| Compound | Symmetry | observed | Theory | V/N [Å^3/atom] |
|---|---|---|---|---|
| AuRbSeS2 | C2/c, monoclinic | - | r2SCAN+rVV10 | 27.5 |
| YNbPt2Sn2 | Pmn21 | - | r2SCAN | 22.0 |
| Ta2TiTe4Se2 | P3m1, trigonal | - | r2SCAN+rVV10 | 26.6 |
| SnAgEr | P6_3mc, hexagonal | - | r2SCAN | 23.2 |
| Mn3Sc2Si4 | P2_1/c, monoclinic | - | r2SCAN | 14.5 |
| RuCo3La8 | Cm, monoclinic | - | r2SCAN | 32.9 |
| IrCu3La6Sr2O16 | C2/m, monoclinic | - | r2SCAN+U | 13.8 |
| Co2TiMg3 | Fd-3m, cubic | - | r2SCAN | 16.2 |
| ordered SrIn2.5Ga1.5 | P-4m2, tetragonal | - | r2SCAN | 26.0 |
| MgYLa | Cmcm, orthorhombic | - | r2SCAN | 31.5 |
| MgCr5Se8 | F-43m | - | r2SCAN | 21.7 |
| zinc silicon arsenide | R3m, rhombohedral | - | r2SCAN | 21.8 |
| h-magnesium oxide | - | MgO (Fm-3m): volume = 9.34 Å³/atom (diffraction) | r2SCAN | 11.0 |
| Mn2ScZrS6 | R3 | - | r2SCAN | 20.1 |
| Sn2InMgBa | I-4m2, tetragonal | - | r2SCAN | 30.4 |
| OsTlHCl6 | Cm, monoclinic | - | r2SCAN+rVV10 | 25.4 |
| Mn2CoO6 | Cmce, orthorhombic | - | r2SCAN+U+rVV10 | 10.4 |
| C8H24F6N7NiP | P-1 | volume = 9.01 Å³/atom (293 K, diffraction) | r2SCAN+rVV10 | 8.1 |
| Zr2AlSe | Cmcm | - | r2SCAN | 20.1 |
| ZnAg4Mg2 | Cmmm, orthorhombic | - | r2SCAN | 18.5 |
| Pd5Pt2Zn4 | C2/m | - | r2SCAN | 14.4 |
| Fe2ScYGe2C | Cm, monoclinic | - | r2SCAN | 15.7 |
| Al4CoCe | Pmma, orthorhombic | - | r2SCAN | 17.5 |
| BVO | C2/c, monoclinic | volume = 12.93 Å³/atom (4 K, diffraction) | r2SCAN | 15.2 |
| Tl2TiBr6 | Fm-3m | - | r2SCAN+rVV10 | 29.6 |
| TiMgCsBr6 | C2, monoclinic | - | r2SCAN+U+rVV10 | 35.9 |
| AuGaS2 | Fdd2 | - | r2SCAN | 22.1 |
| Sn6In5Sr4 | Cmc2_1, orthorhombic | - | r2SCAN | 31.5 |
| LiSnSbS4 | Imma | - | r2SCAN | 23.3 |
| ZnCu14As | Amm2, orthorhombic | - | r2SCAN | 11.9 |
| Bi2Sc3Te | Fddd, orthorhombic | - | r2SCAN+rVV10 | 26.2 |
| UBi3Tl3Se8 | R-3m, rhombohedral | - | r2SCAN+rVV10 | 31.1 |